First-principles data

Within PBE, Heusler Cu2ZrAl [Fm-3m] is found to have a density of 6.67 g/cm³, an energy above competing phases of -4 meV/atom, a cohesive energy of 4.54 eV/atom and a states at Fermi level of 0.33 per eV per atom.

Within PBEsol, Ca3Y(BO3)3 [Cm, #8] is found to have a net moment of 0.00 μB/atom.

Na3PbSb3Te7 [R3] was studied in HSE06, where its theoretical least direct gap equals 1.36 eV.

TlEr2In3O9 [P6_3cm, #185] was studied in r2SCAN, where its shear modulus equals 51 GPa and its Young's modulus equals 138 GPa.

Within PBEsol, TlAgHfTe3 [P2_1/m, #11] is found to have a net moment of 0.00 μB/atom.

Th3Pd3Au [R-3] was studied in PBE, where its density equals 12.19 g/cm³, its energy above competing phases equals 29 meV/atom, its cohesive energy equals 5.48 eV/atom and its states at Fermi level equals 0.91 per eV per atom.

In3AsSe3 [R3m, #160] was studied in r2SCAN, where its theoretical band gap equals 1.03 eV.

Within HSE06, PtI2 [C2/m, #12] is found to have a theoretical band gap of 1.41 eV.

Within r2SCAN, BiRhTe [P2_13, #198] (remark: without LO-TO splitting) is found to have a top optical phonon of 197 cm-1.

Within r2SCAN, GaSiP3 [Pnma, #62] is found to have a net moment of 0.00 μB/atom.

SrZn2As2 [P-3m1, #164] was studied in r2SCAN, where its density equals 5.47 g/cm³, its energy above competing phases equals -91 meV/atom and its cohesive energy equals 2.91 eV/atom.

TlPb2Ta3O10 [P4/mmm, #123] was studied in r2SCAN, where its electronic permittivity by r2SCAN equals 5.14.

AcCd3N3 [P63/mmc] was studied in HSE06, where its energy of formation equals 0.03 eV/atom.

Within r2SCAN, ZrGeO4 [I4_1/a, #88] is found to have a volume of 10.5 Å³/atom. In experiments on ZrGeO4 (I41/a), the volume is 10.41 Å³/atom (diffraction).

CaMgZr2N4 [R3m] was studied in r2SCAN, where its electronic permittivity by r2SCAN equals 7.55.

CuS [P-6m2, #187] was studied in r²SCAN, from the optical spectrum, where its plasma energy of the free electrons equals 3.39 eV. In experiments on CuS (P63/mmc), the plasma energy is 4.5 eV (nanostructure, Drude fit).

ThCuSnH [P3m1] was studied in r2SCAN, where its energy of formation equals -0.57 eV/atom.

Within PBE, RaPt [Pm-3m, #221] is found to have a net moment of 0.00 μB/atom.

ordered Mg0.2Cd0.8Se [I-4, #82] (start: r²SCAN) was studied in GW (G0W0@r²SCAN), where its theoretical band gap equals 2.31 eV.

RbRuP [P4/nmm, #129] was studied in vdW-DF3-opt2, where its density equals 4.18 g/cm³, its energy above competing phases equals -33 meV/atom and its states at Fermi level equals 0.47 per eV per atom.

Within r2SCAN, SrCaSn [Pnma] is found to have an energy of formation of -0.81 eV/atom.

Within r2SCAN, InSbTe2 [P4/mmm] is found to have an energy of formation of -0.20 eV/atom.

ordered CdSiSb0.4As1.6 [I-4, #82] was studied in r2SCAN, where its mean electron mass equals 0.08 m_e.

CaPd2In [Fm-3m, #225] was studied in r2SCAN, where its width of the hyperbolic range of photon energy equals 0.00 eV, its chroma C* equals 17, its lightness L* equals 80, its redness a* equals 4, its yellowness b* equals 17 and its least plasma energy over polarisations equals 6.93 eV.